- Mn<sub>3</sub>Lu<sub>4</sub>O<sub>10</sub> (I4/mmm): PBE+U formation energy from the elements -2.8 eV atom⁻¹
- Zn<sub>2</sub>SeTe (Pmmm): PET-OMat-S (machine-learned potential) V/N 22 Å3/atom
- SiSn (P6<sub>3</sub>mc): DFT (LDA) V/N 26 Å3/atom
- Ni<sub>6</sub>FeMn (P4/mmm), +3.6% uniaxial strain along [001]: MACE-MPA-0 (machine-learned potential) strain-induced change in total energy 8.670 meV/atom, stress along the uniaxial loading direction (positive for tension) 7.157 GPa
- Ga<sub>5</sub>InP<sub>3</sub>As<sub>3</sub> (Pm), +3% uniaxial strain along [001]: DFT-PBEsol strain-induced change in total energy 6.733 meV/atom, stress along the uniaxial loading direction (positive for tension) 3.240 GPa
- MgHgBa<sub>2</sub>O<sub>4</sub> (P4/mmm): DFT-PBEsol formation energy from the elements -2.1 eV atom⁻¹
- Ga<sub>5</sub>InAs<sub>5</sub>Sb (P3m1), +1.2% biaxial strain in the (0001) plane: GFN1-xTB (tight binding) strain-induced change in total energy 2.642 meV/atom, average of the two in-plane principal stresses (tension taken as positive) 1.374 GPa
- InNaCs<sub>2</sub>I<sub>6</sub> (P4/mmm), at 1.5 GPa: DFT-HSE06 (remark: doubtful: the step to a band edge, which was taken from another method's bands, may not hold here) calculated smallest direct gap 0.686 eV
- fct iron platinum, +1.6% biaxial strain in the (001) plane: DFT-r2SCAN electronic density of states near the Fermi level (within about 0.2 eV) 0.660 states/eV per atom, mean magnitude of the group velocity on the Fermi surface 4.812 10⁵ m/s, spin polarization near E<sub>F</sub> -60.91 %, max. atomic spin moment m<sub>s</sub> 3.273 μ_B, average of the two in-plane principal stresses (tension taken as positive) 4.277 GPa [expt.: FePt (P4/mmm): ordered moment 2.8 μB (for Fe, by neutron diffraction, on a bulk sample)]
- Al3GaSe6 (R3): DFT (LDA) V/N 20 Å3/atom
- SnMg<sub>14</sub>Sb (Amm2), -2.4% biaxial strain in the (001) plane, other dimensions held: DFT (LDA) calculated VBM–CBM gap 0.0 eV
- Ti2NbCo8Cu (Pmm2), +2% biaxial strain in the (001) plane: DFT-r2SCAN unit-cell parameter a 4.719 angstrom, cell length b 4.725 angstrom, c-axis lattice parameter 6.447 angstrom, density 8.359 g cm⁻³, mean distance to the closest neighbouring atom 2.415 angstrom, smallest first-neighbour distance of cobalt 2.302 angstrom
- NbP (I41md): PBE+D3(BJ)-ATM isotropic shear modulus μ (Hill approximation) 109.8 GPa, aggregate Young's modulus Y (VRH) 278.5 GPa, elastic stiffness c11 345.6 GPa, elastic stiffness c12 170.8 GPa, elastic stiffness c13 129.9 GPa, elastic stiffness c33 274.3 GPa [expt.: C11 350 GPa (tetragonal non-centrosymmetric, single crystal, 77 K, ultrasound pulse-echo), C33 270 GPa (tetragonal non-centrosymmetric, single crystal, 77 K, ultrasound pulse-echo)]
- ZrGe<sub>3</sub>O<sub>8</sub> (C222), +1% biaxial strain in the (001) plane, other dimensions held: DFT-PBE (remark: doubtful) directionally averaged hole effective mass (harmonic mean) 3.015 m₀
- titanium disulfide (P-3m1): r2SCAN+rVV10 (remark: without LO-TO splitting) highest optical phonon frequency at Γ 377 cm⁻¹
- Ti3Ta3C4Si2 (P3m1): DFT-PBEsol unit-cell parameter a 3.093 angstrom, c-axis lattice parameter 17.68 angstrom, density 8.960 g cm⁻³, mean distance to the closest neighbouring atom 2.229 angstrom, smallest first-neighbour distance of tantalum 2.155 angstrom, longest Ta bond length in the first coordination shell 2.217 angstrom
- ZrNi4Zn (F-43m): DFT (LDA) electronic density of states near the Fermi level (within about 0.2 eV) 0.583 states/eV per atom
- HfTi3O8 (Pm), -1% biaxial strain in the (001) plane: PET-OMAD-S (machine-learned potential) V/N 17 Å3/atom
- Ge<sub>4</sub>S<sub>2</sub>SeTe (Cm): DFT-PBE (remark: doubtful: the gap is so narrow that the bands may be inverted) conduction-band effective mass 0.12 m₀
- SiC3 (P-4m2), +1.5% biaxial strain in the (001) plane: DFT-PBEsol unit-cell parameter a 2.824 angstrom, c-axis lattice parameter 4.071 angstrom, density 3.279 g cm⁻³, mean distance to the closest neighbouring atom 1.700 angstrom, smallest first-neighbour distance of carbon 1.655 angstrom, longest C bond length in the first coordination shell 1.835 angstrom
- InGaAl2N4 (I-4), -2.4% uniaxial strain along [100]: DFT (LDA) (remark: without LO-TO splitting) highest optical phonon frequency at Γ 726 cm⁻¹
- CuPt-ordered GaInSb<sub>2</sub> (R3m), at 4 GPa: DFT-r2SCAN (remark: without LO-TO splitting) highest optical phonon frequency at Γ 227 cm⁻¹
- InAl<sub>2</sub>Sc<sub>3</sub>N<sub>6</sub> (P31m): r2SCANh calculated VBM–CBM gap 3.3 eV
- InGa<sub>2</sub>YN<sub>4</sub> (P2/m): PET-MAD-S 1.6 (machine-learned potential) isotropic shear modulus μ (Hill approximation) 82.50 GPa, aggregate Young's modulus Y (VRH) 216.9 GPa, isotropic Poisson ratio (VRH) 0.315, longitudinal wave speed c<sub>L</sub> in a polycrystal 6.489 km s⁻¹, polycrystalline shear wave velocity 3.373 km s⁻¹, Debye temperature Θ<sub>D</sub> from the average sound velocity 498.9 K
- TiZrGe<sub>4</sub>O<sub>12</sub> (C2), +3.6% shear strain between [001] and [010]: rigid-ion Morse (force field) strain-induced change in total energy 3.320 meV/atom, shear component of the stress tensor 2.183 GPa
- Sc2CaTiO6 (R3): DFT-r2SCAN calculated VBM–CBM gap 3.9 eV
- inverse spinel iron(II,III) oxide, -0.8% biaxial strain in the (001) plane: DFT-PBEsol density 5.463 g cm⁻³, mean distance to the closest neighbouring atom 1.901 angstrom, smallest first-neighbour distance of oxygen 1.853 angstrom, longest O bond length in the first coordination shell 2.041 angstrom, strain along the (001) plane normal 0.963 % [expt.: unstrained Fe3O4 (Fd-3m): density 5.18 g/cm³ (298 K)]
- InNa (Pm-3m): DFT (LDA) electronic density of states near the Fermi level (within about 0.2 eV) 0.522 states/eV per atom, mean magnitude of the group velocity on the Fermi surface 10.63 10⁵ m/s
- Ni<sub>3</sub>Co<sub>3</sub>Fe<sub>2</sub> (P-4m2), +0.5% biaxial strain in the (001) plane: DFT (LDA) (remark: doubtful) electronic density of states near the Fermi level (within about 0.2 eV) 0.840 states/eV per atom
- Ti<sub>2</sub>Zr<sub>2</sub>Si<sub>3</sub>Ge (Pm): PW91 (remark: doubtful: it includes the strain energy of another functional's geometry) formation energy from the elements -0.8 eV atom⁻¹
- Mo (Im-3m): CHGNet 0.3.0 (machine-learned potential) V/N 16 Å3/atom [expt.: volume 15.57 Å³/atom (diffraction)]
- Zn<sub>2</sub>Mg<sub>5</sub>O<sub>7</sub> (C2/m), +3% uniaxial strain along [010]: DFT-r2SCAN V/N 10 Å3/atom